Computed values

BaCaF2 (space group R-3m) was studied in HSE06, where its computed VBM–CBM gap equals 0.00 eV. Within HSE06, 1T-hafnium(IV) sulfide (space group P-3m1, No. 164) is found to have a computed VBM–CBM gap of 1.86 eV. When HfS2 (P-3m1) is measured, the band gap is 2.0 eV (1T layered). Hg2InCl (space group Cmcm, No. 63) was studied in HSE06, where its computed VBM–CBM gap equals 0.00 eV. Li3GaAs2 (space group Ibam, No. 72) was studied in HSE06, where its computed VBM–CBM gap equals 0.60 eV. Within r²SCAN, PrCuSb2 (space group P4/nmm, No. 129) (remark: 4f levels left out) is found to have a computed VBM–CBM gap of 0.00 eV. Within HSE06, RuHCl6 (space group C2/m, No. 12) is found to have a computed VBM–CBM gap of 1.47 eV. Within HSE06, BaCaTi2N4 (space group P4mm, No. 99) is found to have a computed VBM–CBM gap of 1.80 eV. Fe4RhAu (space group F-43m, No. 216) was studied in r²SCAN, where its computed VBM–CBM gap equals 0.00 eV.